Computed values

Al2O3: α-Al2O3 with 1 Mg and 2 H added, and 1 Al removed, in charge state +1, structure b35b2f | PBEsol | energy relative to the initial configuration: -0.16 eV
ZnAl2Rh2O7 (P63mc) | r2SCAN meta-GGA | shear modulus μ: 90 GPa | modulus of elasticity in tension: 238 GPa
Ra-Ba-Pt compound RaBaPt (F-43m) | r2SCAN+rVV10 | calculated band gap: 0.0 eV
zirconium platinum germanide (ZrPtGe) (F-43m), interstitial hydrogen atom (H_i) | the study of a defect (r2SCAN+rVV10, against HSE06's band edges) | formation energy of the defect with the Fermi level at mid-gap, under growth conditions that favour it: 1.78 eV | defect formation energy of interstitial hydrogen in the +1 charge state for E_F at the top of the valence band: 0.99 eV
strontium thorium antimonide (SrThSb) (I4/mmm) | r2SCAN+rVV10 | enthalpy of formation: -0.9 eV atom⁻¹
wurtzite-derived WZn3N4 | HSE06 hybrid DFT | calculated band gap: 3.9 eV [experiment: band gap = 4.0 eV (powder, diffuse reflectance)]
hafnium molybdenum boride (Hf2MoB6) (P6/mmm) | DFT (PBEsol) | V/N: 9 Å³/atom
titanium mercury carbide (Ti2Hg2C) (P-3m1) | r2SCAN meta-GGA | ρ_calc: 10.48 g/cm3 | E_hull (compound itself excluded from the hull): -17 meV per atom | cohesive energy E_c: 4.14 eV atom⁻¹ | total density of states (TDOS) at E_F: 0.40 per eV per atom
CuPt6S14 (P-1) | r2SCAN meta-GGA | enthalpy of formation: -0.4 eV atom⁻¹
scheelite-type hafnium silicate | HSE06 hybrid DFT | calculated direct gap E_g^dir: 6.91 eV
spinel In5AgS8 | r2SCAN+rVV10 | V/N: 23 Å³/atom
Y-Ni compound Y3Ni (Cmcm), spin polarization neglected | r2SCAN meta-GGA | V/N: 27 Å³/atom
NaSiBO4 (I-4) | DFT (PBEsol) | ρ_calc: 2.76 g/cm3
GaN: GaN with 3 F added and 1 Ga removed, in charge state +1, structure ad4c2d | PBEsol | energy relative to the initial configuration: 0.37 eV
Ca(N3)2 (Fddd) | HSE06 hybrid DFT | V/N: 13 Å³/atom
ScTiSb (Cmcm) | r2SCAN+rVV10 | V/N: 22 Å³/atom